Simulation summary

r²SCAN+D3(BJ)-ATM+SOC predicts that SbSO (I4/mmm) has a theoretical band gap of 0.00 eV. AM05 gives cadmium diarsenide (I4₁22, no. 98) (P = 4.5 GPa) a theoretical band gap of 0.35 eV. Measurements on CdAs2 (tetragonal, I4122) at ambient pressure find a band gap of 1.0 eV. MS1 gives MgZnSi₂N₄ (I-4, no. 82) a theoretical band gap of 3.73 eV. HSE06 gives CsHf₂N₃ (P-3m1, no. 164) a theoretical band gap of 2.02 eV. HSE06 predicts that Sr₄Te₃ (R-3m, no. 166) (P = 0.5 GPa) has a theoretical band gap of 0.00 eV. LDA gives Sc2MoAl3 (R-3m) a theoretical band gap of 0.00 eV. HSE06 predicts that Al₃P₂As (Imm2, no. 44) (ε_biax = +1.5% in the (100) plane) has a theoretical band gap of 2.03 eV. HSE06 gives Pb₃Se₂Te (C2/c, no. 15) a theoretical band gap of 0.93 eV. PBEsol+DMFT predicts that infinite-layer SrCuO2 (P4/mmm) (+2.4% uniaxial strain along [110]) has a theoretical band gap of 0.00 eV. Experimentally, SrCuO2 (Cmcm) has an optical gap of 1.42 eV (roughly, for light polarised along the Cu–O chains, at 300 K, by optical absorption and photoreflectance, on a single crystal). LDA gives GaAl₂InAs₂PSb (Pm, no. 6) a theoretical band gap of 0.15 eV. SCAN0 predicts that WAlO₄ (C2/m, no. 12) has a theoretical band gap of 3.33 eV. LDA predicts that Ti₃Sb (Pm-3m, no. 221) has a theoretical band gap of 0.00 eV. Measurements on Ti3Sb (Pm-3n) find a band gap of 0 eV (a metal, no gap). HISS gives BrF5 (Cmc21) (at 1.5 GPa) a theoretical band gap of 5.85 eV. r²SCAN+D3(BJ) predicts that ZnIn₂GeO₆ (R3, no. 146) has a theoretical band gap of 2.18 eV. PBEsol gives Lu₄Pt₄AlGa (C2/m, no. 12) a theoretical band gap of 0.00 eV. Hartree-Fock predicts that LiNbO3-type ZnSnO3 (R3c) (+1% biaxial strain in the (11-20) plane) has a theoretical band gap of 12.03 eV. In experiments on unstrained ZnSnO3 (R3c), the band gap is 3.4 eV.